| compound | space group | system | functional | remark | result | expt. |
|---|---|---|---|---|---|---|
| Ca12Ga8Al3Si12AsN36 | P1 | - | r2SCAN | - | density ρ 3.90 g/cm3; energy relative to competing phases 37 meV atom⁻¹; cohesive energy per atom 5.24 eV atom⁻¹ | - |
| MgHgIn4Se8 | F-43m, cubic | temperature: 300, doping: 20 | scattering in proportion to the density of states in r2SCAN with spin-orbit coupling | - | p-type Seebeck coefficient S (10²⁰ cm⁻³, 300 K, DOS-proportional scattering) 209 μV/K | - |
| K2Ge2SiO7 | P-42_1m, tetragonal | - | r2SCAN+rVV10 | - | ΔH_f -2.24 eV atom⁻¹ | - |
| Al8NbMo3N16H8 | P-3m1, trigonal | - | r2SCAN | - | V/N 10.6 Å³ per atom | - |
| GaSe | P-6m2 | - | G0W0 with spin-orbit coupling | - | calculated electronic band gap 1.88 eV | band gap 2.03 eV (300 K, quoted from Bube 1960) |
| V2CS2 | Cmmm, orthorhombic | treated as non-magnetic | r2SCAN | - | density ρ 3.88 g/cm3; cohesive energy per atom 5.06 eV atom⁻¹; DOS at the Fermi level 0.707 per eV per atom | - |
| Mn4Co4Ni4GeSi3 | Cmmm, orthorhombic | - | r2SCAN | - | density ρ 7.71 g/cm3; energy relative to competing phases 24 meV atom⁻¹; cohesive energy per atom 4.70 eV atom⁻¹; DOS at the Fermi level 0.27 per eV per atom | - |
| CsNdIr4Si4 | P4/mmm, tetragonal | - | r2SCAN | - | ΔH_f -0.82 eV atom⁻¹ | - |
| MgF2 | P2/m, monoclinic | - | PBEsol | - | net magnetic moment μ 0.00 μB/atom | - |
| Mg5Ta4O15 | P1, triclinic | - | r2SCAN | - | V/N 11.0 Å³ per atom | - |
| SmCoGe2 | Immm | - | r2SCAN | - | shear elastic modulus 63 GPa; elastic modulus 161 GPa | - |
| PtIn | C2/m | (11-2) surface | r2SCAN | - | workfunction 4.34 eV | - |
| NiRhP6 | C2/m, monoclinic | interstitial He atom (He_i) | r2SCAN | - | binding energy for single-He insertion -0.14 eV; excess volume of the cell with one added He atom over the pristine cell 0.8 Å3; net cell magnetic moment change ΔM for one added He atom 0.07 μB | - |
| L10 CoNi | - | - | r2SCAN | - | compression modulus 224 GPa | - |
| LaAg16Ga8Al7Se32 | P-4, tetragonal | - | HSEsol | - | density ρ 5.44 g/cm3; energy relative to competing phases 27 meV atom⁻¹ | - |
| WSi2P4 | R3m, rhombohedral | - | r2SCAN | - | ΔH_f -0.30 eV atom⁻¹ | - |
| Li3TaTe4 | I-43m | - | r2SCAN | - | shear elastic modulus 17 GPa; elastic modulus 43 GPa | - |
| Ni3SnGe | Pmma, orthorhombic | - | r2SCAN | - | density ρ 8.88 g/cm3; energy relative to competing phases 19 meV atom⁻¹; cohesive energy per atom 4.45 eV atom⁻¹; DOS at the Fermi level 0.51 per eV per atom | - |
| Sn12Ge4Si | Fd-3m, cubic | (311)-oriented surface | r2SCAN | - | γ_surf 0.65 J m⁻² | - |
| Ag6BiO8(CO3) | Cc, monoclinic | - | r2SCAN+rVV10 | - | compression modulus 129 GPa | - |
| TaWB2 | C2/m | (112) surface | r2SCAN | on (112), next to Ta | r2SCAN E_act for surface dissociation of N2 (gas-phase initial state) 0.50 eV | - |
| Sr4Hf3O10 | I4/mmm, tetragonal | - | r2SCAN | - | ΔH_f -3.54 eV atom⁻¹ | - |
| SrMgBeN2 | P-1, triclinic | - | HSE06 | - | net magnetic moment μ 0.00 μB/atom | - |
| Zn2BPN4 | I-4, tetragonal | (100)-oriented surface | r2SCAN | - | γ_surf 2.21 J m⁻² | - |
| MgCoMnGeO6 | R3, rhombohedral | - | HSE06 | - | calculated min. direct gap 3.40 eV; density ρ 5.26 g/cm3; energy relative to competing phases 21 meV atom⁻¹ | - |
| Ag2GaAlO4 | P-3m1 | - | r2SCAN | - | compression modulus 167 GPa | - |
| RbKNaTlF6 | P-1, triclinic | - | HSEsol | - | calculated electronic band gap 5.66 eV | - |
| Ca2BiI | R-3m, rhombohedral | - | r2SCAN+rVV10 | - | compression modulus 27 GPa | - |
| Bi2TeO6 | P321 | - | HSE06 | - | calculated electronic band gap 3.30 eV | - |
| RuOF2 | P6/mmm, hexagonal | - | r2SCAN | - | maximum atomic magnetic moment μ_max 0.56 μB; μ_0M_s 0.00 T; ferromagnetic stabilization energy relative to the lowest competing magnetic order -54 meV per magnetic atom | - |
| HfTa3PbB4 | Immm, orthorhombic | - | r2SCAN | - | shear elastic modulus 77 GPa; elastic modulus 198 GPa | - |
| Ca15Zn4BeO20 | P1, triclinic | - | r2SCANh | - | calculated electronic band gap 4.13 eV | - |